First-principles data

Zn2InPN4 (space group Pmn21)
functional: r2SCAN
remark: without LO-TO splitting
highest phonon wavenumber at q = 0 (without LO–TO splitting): 897 1/cm

strontium tin oxide (Sr2Sn3O8) (space group P63mc)
functional: r2SCAN
remark: without LO-TO splitting
highest phonon wavenumber at q = 0 (without LO–TO splitting): 650 1/cm

Mg2SiO4 (space group I-42d)
functional: r2SCAN
remark: without LO-TO splitting
highest phonon wavenumber at q = 0 (without LO–TO splitting): 948 1/cm
observed: Mg2SiO4 (Fd-3m): highest zone-centre phonon = 834 cm⁻¹ (Raman)

gamma-Nb5Si3
functional: r2SCAN
remark: has imaginary modes; without LO-TO splitting
highest phonon wavenumber at q = 0 (without LO–TO splitting): 436 1/cm

Y3SbO3 (space group C2/m)
functional: r2SCAN
remark: without LO-TO splitting
highest phonon wavenumber at q = 0 (without LO–TO splitting): 540 1/cm

CaNbO2N (space group P21/c)
functional: r2SCAN
remark: has imaginary modes; without LO-TO splitting
highest phonon wavenumber at q = 0 (without LO–TO splitting): 884 1/cm

barium zinc nitride (Ba2ZnN2) (space group I4/mmm)
functional: r2SCAN
remark: without LO-TO splitting
highest phonon wavenumber at q = 0 (without LO–TO splitting): 651 1/cm

CaRh2B2 (space group Fddd)
functional: r2SCAN
remark: without LO-TO splitting
highest phonon wavenumber at q = 0 (without LO–TO splitting): 796 1/cm